Simulation summary

Compound; Symmetry; Theory; Remark; net spin moment [μB per atom]; measured
cubic Laves phase Pt2Gd; -; optB86b-vdW; in its own antiferromagnetic order; 0.0; net moment 2.33 μB/atom (roughly, by magnetic measurements)
Ir2EuSi2; I4/mmm; B3LYP; -; 1.4; -
Rh3Hf; Pm-3m; RPBE; -; 0.0; -
C15 Pt2Tm; -; r2SCAN+rVV10; 4f moments left out; 0.0; -
CdCl2-type nickel chloride; -; RPBE; it relaxed far from the starting structure; 0.7; -
nickel carbonate (NiCO3); R-3c; PBE; in its own antiferromagnetic order; 0.0; -
pyrite-type manganese ditelluride; Pa-3; vdW-DF2; in its own antiferromagnetic order; 0.0; -
Sn3Sc5; P63/mcm; r2SCANh; -; 0.0; -
Be3Mn4Si3O12S; P-43n; r2SCAN+rVV10; in its own antiferromagnetic order; 0.0; -
terbium manganite (TbMnO3); Pnma; vdW-DF2; "in its own antiferromagnetic order; 4f moments left out"; 0.0; -
hcp chromium monohydride; -; PBEsol; -; 0.0; -
C15 Cr2Zr; -; B3LYP; in its own antiferromagnetic order; 0.0; -